First-principles data

Crystal, Space group, Functional, Volume [Å³ per atom], lab value
tetragonal Cs₂NbOF₅, "I4mm, no. 107", r²SCAN+rVV10, 20.6, -
orthorhombic NiCl₂, "Pnnm, no. 58", r²SCAN+U, 19.4, NiCl2 (R-3m): volume 20.31 Å³/atom (diffraction)
tetragonal BaRu₂B₂, "I4/mmm, no. 139", DFT-r2SCAN, 18.1, -
FeO2, P-1, DFT-r2SCAN, 8.8, FeO2 (P1): volume 14.21 Å³/atom (diffraction)
Ca2FeAlO5, P1, DFT-r2SCAN, 11.8, -
tetragonal LuHfIr, "P4/nmm, no. 129", DFT-PBE, 22.7, -
monoclinic CsTl₄F₅, "C2/m, no. 12", DFT-r2SCAN, 22.8, -
monoclinic Ba₂Mn₃O₈, "C2/m, no. 12", DFT-PBE, 13.8, -